Ba3LiZn2Cd3Ga6 (C2)
functional: PBEsol
electronic density of states near the Fermi level (within about 0.4 eV): 0.504 states/eV per atom
energy of mixing ΔE_mix (reference states: BaZnCdGa2 and BaLiCdGa2, both in space group Imm2): -0.019 meV/atom

L12 PdCu3, yttrium atom occupying a palladium lattice site (Y(Pd)), 1 in 8
functional: HSE06
electronic density of states near the Fermi level (within about 0.4 eV): 0.250 states/eV per atom

yttrium indium selenide YInSe3 (No. 160), two-dimensional crystal, 2 layers
functional: rVV10
cleavage energy Ecl: 0.55 J/m2

BaCa2MgSi2O8 (P-3)
functional: PBEsol
V/N: 12.3 A^3/atom
observed: volume 12.38 Å³/atom (diffraction)

HfZrTiNi4As2P2 (No. 6)
functional: r2SCAN
energy of mixing ΔE_mix (reference states: HfZrTiNi4As4 and HfZrTiNi4P4, both in space group Pm): -13.36 meV/atom

intermetallic Nb3Au2 (No. 139), platinum atom occupying a gold lattice site (Pt(Au)), 1 in 10
functional: HSE06
ΔE_sub: -0.88 eV

intermetallic Zr5Cu3 (No. 123)
functional: r2SCAN
unit-cell parameter a: 3.211 Å
cell parameter along the c axis: 14.57 Å

calcium aluminum selenide Ca2Al2Se5 (No. 164), germanium atom occupying an aluminum lattice site (Ge(Al)), 1 in 8
functional: HSE06+D3(BJ)
theoretical energy gap between occupied and unoccupied states: 0.000 eV